Computed values

SrAu11Cu in P-1, neutral missing gold atom (next to 9 Au and 1 Cu), 26-atom cell, from the pure elements by hybrid DFT (HSE06) (remark: doubtful: it includes the strain energy of another functional's geometry) → defect formation enthalpy ΔH_f 0.83 eV
CuCd6InO8 in P-42m by DFT (PBEsol) (remark: doubtful: it relaxed to a cell whose proportions differ from the given one's by over 8%) → electronic density of states near the Fermi level (within about 0.4 eV) 0.349 states/eV per atom, spin polarization P close to the Fermi level -25.40 %, maximum site-projected spin moment 0.225 μ_B
Au2Ag12In5 in C2/m by PET-OMat-S (machine-learned potential) → cell volume per atom 19.9 Å^3/atom
MgZr3N in Pm-3m, substitutional bismuth impurity at the zirconium site, 1 in 24 by r2SCAN+SOC → electronic density of states near the Fermi level (within about 0.4 eV) 0.592 states/eV per atom
ordered Ta0.5Nb0.5N in P-3m1, neutral missing tantalum atom, 36-atom cell, from the pure elements by PET-OMAD-S (machine-learned potential) → defect formation enthalpy ΔH_f 2.20 eV
HfAuAg in P4/nmm, (100) surface, 10.3 Å film by DFT (PBEsol) → workfunction 3.91 eV
LaBiAl2O6 in Imm2, P substituting for O (site 2 of 3), 2.78% P by DFT (PBEsol) (remark: doubtful: the cell isn't fully relaxed) → total spin magnetic moment of the cell 1 μ_B, maximum site-projected spin moment 0.289 μ_B
AgAs2 in P21/c by DFT (PBEsol) → heat of formation 0.09 eV/atom
ordered As2Te1.5S1.5 in Cm by vdW-DF-C09 (remark: doubtful) → CBM effective mass 0.25 m_e
Co4Pt5 in I4/mmm, substitutional gallium impurity at the platinum site (next to 8 Co and 4 Pt), 1 in 15 by DFT (r2SCAN) → electronic density of states near the Fermi level (within about 0.4 eV) 0.752 states/eV per atom, spin polarization P close to the Fermi level -57.06 %, total spin magnetic moment of the cell 28.3 μ_B, maximum site-projected spin moment 2.151 μ_B
Sr2TeBr2 in R-3m, neutral tellurium-on-bromine antisite, 35-atom cell by HSE06+D3(BJ) → theoretical maximum bandgap in the neighbourhood of the Fermi energy 2.205 eV, theoretical energy of the lowest unoccupied state relative to the highest occupied state 1.066 eV, total spin magnetic moment of the cell 1 μ_B, maximum site-projected spin moment 0.541 μ_B
delafossite YCuO2 in R-3m, substitutional antimony impurity at the copper site, 1 in 7 by r2SCAN+D3(BJ) → total spin magnetic moment of the cell 2 μ_B
W2Mo2Ir3Pt in Pmm2, neutral Pt-on-Mo antisite, 32-atom cell, from the pure elements by PET-OMAD-S (machine-learned potential) → defect formation enthalpy ΔH_f 0.36 eV
EuRh2Ge2 (100) surface in I4/mmm, 6.2 Å film by HSEsol → magnetic moment per atom 1.37 μB/atom
Rh8Co in I4/mmm, (100) surface, 8.0 Å film by DFT (PBEsol) (remark: not the ground state) → electronic density of states near the Fermi level (within about 0.2 eV) 1.618 states/eV per atom, spin polarization P close to the Fermi level 7.47 %, maximum site-projected spin moment 1.678 μ_B
V3Se4 in C2/m by SCAN → theoretical energy gap 0.00 eV
IrGaO4 in I41md, C substituting for O (next to 2 Ga and 1 Ir), 3.12% C by DFT (PBEsol) → electronic density of states near the Fermi level (within about 0.4 eV) 0.374 states/eV per atom
anti-ThCr2Si2-type La2BiO2, substitutional fluorine impurity at the oxygen site, 1 in 10 by AM05 (remark: doubtful: it includes the strain energy of another functional's geometry) → substitutional energy -0.35 eV
BaZnGa (11-20) surface in P63/mmc, 4.4 Å film by rev-vdW-DF2 → electronic density of states near the Fermi level (within about 0.2 eV) 1.266 states/eV per atom
famatinite-type Cu3AsSe4, substitutional antimony impurity at the selenium site, 1 in 16 by optB88-vdW (remark: doubtful: it includes the strain energy of another functional's geometry) → substitutional energy 0.73 eV
Sn4GeTe5 in I4 by PET-OMAD-S (machine-learned potential) → B_0 38 GPa [experimental value: Sn0.8Ge0.2Te (alloy, Fm-3m): bulk modulus = 36.89 GPa (diamond-anvil synchrotron X-ray diffraction at room temperature)]
ordered Cd0.8Zn0.2Se0.8S0.2 in P1 by B1WC (remark: doubtful: it includes the strain energy of another functional's geometry) → mixing enthalpy with respect to I-4 Cd4ZnS5 and I-4 Cd4ZnSe5 1.995 meV/atom
CaGeO3 wollastonite in P-1, Au substituting for Ge (site 2 of 3), 1 in 6 by BEEF-vdW → total spin magnetic moment of the cell 1 μ_B, maximum site-projected spin moment 0.396 μ_B
CrB2 in P63/mmc by MS0 → electronic density of states near the Fermi level (within about 0.4 eV) 0.328 states/eV per atom
H2InAsO5 in P-1, substitutional zinc impurity at the indium site, 1 in 4 by DFT (r2SCAN) → length of lattice vector a 5.473 Å, unit cell dimension b 5.669 Å, unit-cell parameter c 6.742 Å, avg. dopant–NN distance (6 neighbors) 2.111 Å, ΔV_atom/V_atom -1.836 %
ordered W0.5Mo0.5S0.5Se1.5 in P-6m2 by r2SCAN+D3(BJ) → length of lattice vector a 3.263 Å, unit-cell parameter c 25.79 Å
HfTaAg in P4/nmm by hybrid DFT (HSE06) → electronic density of states near the Fermi level (within about 0.4 eV) 0.657 states/eV per atom
GaSiO3 in P-31m by DFT (PBEsol) → hole effective mass (harmonic mean over directions) 0.578 m_e
Ti3CuAl2 (001) surface in P2/m, 6.8 Å film by hybrid DFT (HSE06) → theoretical energy gap 0.00 eV
In2W3O12 in Pbcn by r2SCAN+D3(BJ) → theoretical lowest direct bandgap 5.091 eV
ScBiO3 (100) surface in Pnma, 8.8 Å film by DFT (PBEsol) → γ_surf 0.93 J/m2
BaSr2O3 in Immm, (100) surface, 5.5 Å film by DFT (PBEsol) → E_vac − E_CBM 1.69 eV